crystal & symmetry & system & method & result & measured \\
\hline
SiGe & P-3m1 & - & r2SCAN & computed band gap 0.42 eV & Si0.5Ge0.5 (alloy, amorphous): optical gap = 1.45 eV (film, hydrogenated a-Si,Ge:H, about 50 at.% Ge, glow discharge, Tauc plot) \\
trigonal SnC (tin carbide) & P3m1 & - & PBE & density 6.603 g/cm³; mean distance to the nearest neighbour 2.201 Å; lattice constant a 3.595 Å; lattice constant c 29.38 Å; mean distance from the Sn site to its 4 nearest neighbours 2.202 Å & - \\
orthorhombic NbVS5 & Pmn21 & - & PBE0 & computed smallest direct gap 2.253 eV & - \\
tetragonal ZnSn3O4 & P4mm & pressurized to 1 GPa & rev-vdW-DF2 & hole mass (harmonic mean over directions) 0.953 m_e & - \\
trigonal ordered W0.25Mo0.75S0.75Se1.25 & P3m1 & - & PBE+D3(BJ) & hole mass (harmonic mean over directions) 0.975 m_e & - \\
TiRuNiIr & P4mm & - & PET-OMat-S (machine-learned potential) & elastic constant C11 177.8 GPa; elastic constant C12 246.5 GPa; elastic constant C13 215.8 GPa; elastic constant C33 304.8 GPa; elastic constant C44 98.12 GPa & - \\
rhombohedral AgAl & R-3m & - & PBEsol & volume 16.2 Å³ per atom & - \\
tetragonal Sr2NiCoO6 & P4/mmm & biaxial ε_∥ = -3.6%, (100) plane & PBEsol & volume 10.4 Å³ per atom & - \\
monoclinic ordered Hf0.5Ti0.5VO4 & Pm & - & PET-OMat-S (machine-learned potential) & volume 17.7 Å³ per atom & - \\
AlB2P2As & P3m1 & +1% biaxial strain in the (10-10) plane & MACE-MPA-0 (machine-learned potential) & energy relative to the unstrained cell 1.256 meV/atom; mean in-plane stress, positive in tension 1.364 GPa & - \\
rhombohedral ScBiFe2O6 & R3 & - & PBEsol & energy of formation -1.81 eV per atom & - \\
rhombohedral RbLuSbI & R3m & pressurized to 4 GPa & PBEsol & volume 32.5 Å³ per atom & - \\
rhombohedral ordered Sn0.25Si0.25Ge0.5 & R3m & - & PBEsol & volume 24.8 Å³ per atom & - \\
In2AlP2As & P3m1 & +1.5% biaxial strain in the (0001) plane & SevenNet-0 (machine-learned potential) & volume 25.9 Å³ per atom & - \\
monoclinic Si2GeO6 & C2 & biaxial ε_∥ = +1.6%, (001) plane & rigid-ion Morse (force field) & energy relative to the unstrained cell 1.564 meV/atom; mean in-plane stress, positive in tension 1.142 GPa & - \\
trigonal RuRhCo2 & P3m1 & +1.5% (0001) biaxial strain, out-of-plane dimension fixed & PBEsol & density of states within about 0.2 eV of the Fermi level 1.088 states/eV per atom; mean Fermi velocity 3.537 10⁵ m/s; spin polarisation near the Fermi level -9.85 %; largest spin moment on one atom 1.709 μB; mean in-plane stress, positive in tension 8.931 GPa & - \\
tetragonal ordered Hf0.25Zr0.75O2 & I-42m & pressurized to 3 GPa & PBE & computed smallest direct gap 4.245 eV & - \\
hexagonal Ta3C2Si & P63/mmc & biaxial ε_∥ = -1.5%, (0001) plane & PET-OMat-S (machine-learned potential) & volume 12.7 Å³ per atom & - \\
orthorhombic Y3TaO7 & Cmcm & constrained to the Sc3TaO7 lattice & r2SCAN+rVV10 & hole mass (harmonic mean over directions) 1.995 m_e & - \\
tetragonal ZnO (zinc oxide) & P42/mmc & - & RPBE+U & volume 12.3 Å³ per atom & ZnO (P63mc): volume = 11.90 Å³/atom (298 K, diffraction) \\
tetragonal SnZnTe2 & I4/mcm & - & PBE & density of states within about 0.4 eV of the Fermi level 0.461 states/eV per atom & - \\
BaSrSn2S6 & Imm2 & - & BLYP & energy of formation -1.07 eV per atom & - \\
tetragonal HfNb3O8 & P-42m & - & r2SCAN & energy of formation -2.87 eV per atom & - \\
Fe3Ni & Pm-3m & on the lattice of Fe3Pd & SevenNet-l3i5 (machine-learned potential) & shear modulus (Hill average) 37.81 GPa; Young's modulus (Hill average) 99.11 GPa; elastic constant C11 112.8 GPa; elastic constant C12 74.51 GPa; elastic constant C44 59.41 GPa; Poisson's ratio (Hill average) 0.311 & - \\